First-principles data

Task: estimate the r²SCAN result for the (001) surface of intermetallic BaAuGa2 [No. 63] (3.6 Å slab).
Answer: DOS within ~0.2 eV of EF 1.087 states/eV per atom

Task: estimate the PET-OMat-S (machine-learned potential) result for intermetallic Ti12HfIn3 [No. 44].
Answer: polycrystalline transverse sound velocity 2.672 km s⁻¹ and Debye temperature from elastic constants 337.1 K

Task: estimate the r²SCAN result for CsKMg2SbAs [No. 44].
Answer: E_f -0.78 eV per atom

Task: estimate the r²SCAN result for the point defect B_i[0] in Zr6N2O [No. 58] (periodic cell with 36 atoms).
Answer: DOS within ~0.4 eV of EF 0.574 states/eV per atom

Task: estimate the OFR2 result for Na10Pd5S9O [P1] (middle pair).
Answer: calculated largest energy gap near the Fermi level 1.035 eV and calculated highest occupied to lowest unoccupied eigenvalue gap 1.035 eV

Task: estimate the HSE06 result for the point defect Se_Te[0] (site 2 of 3) in HgZn5Se3Te3 [No. 8] (36-atom host supercell, chemical potentials taken from the elemental phases) (remark: doubtful: it includes the strain energy of another functional's geometry).
Answer: ΔEf -0.49 eV

Q: What does r²SCAN give for the point defect V_Ti[0] in a sheet of titanium manganese telluride Ti2MnTe6 (27-atom host supercell, chemical potentials taken from the elemental phases) (remark: doubtful: it includes the strain energy of another functional's geometry)?
A: The ΔEf is 3.77 eV.

Task: estimate the BEEF-vdW result for a neutral Au vacancy (site 1 of 3) in Ba2Au4ZnGe3 [P-4m2] (30-atom cell, from the pure elements) (remark: doubtful: it includes the strain energy of another functional's geometry).
Answer: ΔEf 0.74 eV

Task: estimate the HSE06 result for the (100) surface of intermetallic Sc4FeRh3 [No. 139] (11.2 Å slab).
Answer: magnetic moment per atom 0.16 μ_B/atom

Q: What does HISS give for the (010) surface of Pd3Au4Cu [C2/m] (4.0 Å film) (remark: doubtful: it includes the strain energy of another functional's geometry)?
A: The specific surface energy is 1.30 J m⁻².

Task: estimate the LDA (VWN) result for CoPtAl2 [P21].
Answer: magnetic moment per atom 0.00 μ_B/atom

Q: What does HSE06 give for Ti2V4Co5Ir [Imm2]?
A: The calculated energy gap is 0.00 eV.

Task: estimate the HSE12s result for the (111) surface of antifluorite Mg2C (12.5 Å slab).
Answer: EA 1.90 eV

Task: estimate the HSE06 result for SrPdP [P63/mmc] (remark: doubtful).
Answer: DOS within ~0.4 eV of EF 0.267 states/eV per atom

Task: estimate the optB86b-vdW result for the (001) surface of Ir2Rh [I41/amd] (11.4 Å film).
Answer: DOS within ~0.2 eV of EF 1.154 states/eV per atom

Q: What does BEEF-vdW give for intermetallic SrLa4Pt4 [No. 87]?
A: The DOS within ~0.2 eV of EF is 0.657 states/eV per atom.

Task: estimate the PBEsol result for the point defect P_Ni[0] (11-fold site) in iron nickel phosphide FeNi5P [No. 123] (periodic cell with 28 atoms).
Answer: mean outward NN displacement Δr around the defect 0.019 Å and maximum displacement of a host atom from its unrelaxed position 0.098 Å

Q: What does r²SCAN give for intermetallic EuGa [No. 12]?
A: The magnetic moment per atom is 3.49 μ_B/atom.

Task: estimate the PBEsol result for Bi substituting for Si in Cu3Si [C2/m] (1 in 8).
Answer: DOS within ~0.4 eV of EF 0.306 states/eV per atom

Q: What does LDA give for the (110) surface of intermetallic Fe3Ni7 [No. 12] (13.4 Å slab)?
A: The E_vac − EF is 4.66 eV.

Q: What does r²SCAN give for the point defect Li_Cu (next to 10 Cu and 2 In) in intermetallic Cu7In [No. 225] (sublattice concentration 1/28)?
A: The DOS within ~0.4 eV of EF is 0.259 states/eV per atom.

Q: What does LDA give for the magnesium cadmium telluride Mg4CdTe5 [No. 160]?
A: The calculated largest energy gap near the Fermi level is 1.474 eV and the calculated highest occupied to lowest unoccupied eigenvalue gap is 1.474 eV.

Q: What does PBEsol give for Ga7Te10 [R32]?
A: The E_f is -0.28 eV per atom.
When Ga7Te10 (R32) is measured, the formation enthalpy is -958 kJ/mol, or -0.584 eV per atom (relying on a tabulated enthalpy of Ga₂Te₃, at 298 K, by the electromotive force method).

Q: What does PBEsol give for the (100) surface of LiCe2O3H [No. 71] (8.6 Å slab)?
A: The E_vac − EF is 2.40 eV.

Task: estimate the r²SCAN result for the (010) surface of Tl4InI5 [Immm] (10.3 Å film).
Answer: specific surface energy 0.10 J m⁻²

Q: What does PBEsol+DMFT give for the point defect V_Pt[0] (site 2 of 5) in intermetallic MoCrPt14 [No. 123] (periodic cell with 32 atoms) (remark: doubtful: differences from other cells or methods may come from unequal k-meshes, smearings or other settings)?
A: The maximum long-time d-shell magnetic moment in the paramagnetic phase is 3.322 Bohr magnetons and the maximum short-time (τ = 0) d-shell moment is 3.610 Bohr magnetons.

Task: estimate the PBEsol result for Cs3KTa3BiO12 [No. 166].
Answer: V/N 13.9 Å³ per atom

Task: estimate the r²SCAN result for the point defect V_Pt[0] in Fr5PtPoO2 [No. 123] (periodic cell with 36 atoms) (remark: doubtful: the average over energy may be far from the value at the Fermi level itself, and can even change the other way).
Answer: DOS within ~0.4 eV of EF 0.491 states/eV per atom

Task: estimate the GW (G0W0@r2SCAN) result for the calcium vanadium oxide CaV2O6 [No. 12].
Answer: calculated largest energy gap near the Fermi level 5.224 eV and calculated highest occupied to lowest unoccupied eigenvalue gap 5.224 eV

Task: estimate the MACE-MPA-0 (machine-learned potential) result for K2Sc2TeSeS2 [No. 8].
Answer: E_f -1.57 eV per atom

Q: What does PBEsol give for the (11-20) surface of intermetallic Ru2CoAg [No. 156] (8.1 Å slab)?
A: The DOS within ~0.2 eV of EF is 1.119 states/eV per atom, the spin polarization near the Fermi level is -14.67 % and the largest atomic spin magnetic moment is 1.718 Bohr magnetons.

Q: What does PBEsol give for the point defect V_U[0] in uranium cobalt silicide UCo2Si2 [No. 69] (30-atom host supercell, chemical potentials taken from the elemental phases) (remark: doubtful)?
A: The ΔEf is 3.28 eV.